First-principles data

* (001)-oriented LaBiO4 surface (No. 15), slab thickness = 4.1 Å: r²SCAN+D3(BJ)-ATM surface energy γ 0.82 J m-2
* Zr3IrRhNiAl3 (No. 143): GGA-PBEsol D(E) averaged from about 0.4 eV below to about 0.4 eV above EF 0.525 states/eV per atom
* (11-20)-oriented Pt3CuAl6 surface (No. 156), slab thickness = 4.2 Å: GGA-PBEsol (remark: doubtful) D(E) averaged from about 0.2 eV below to about 0.2 eV above EF 0.439 states/eV per atom
* alpha-silver aluminum oxide: SG4 calculated largest energy gap near the Fermi level 1.427 eV, calculated ε(lowest unoccupied) − ε(highest occupied) 1.427 eV [experiment: band gap 3.2 eV (3-layer polytype, powder, diffuse reflectance)]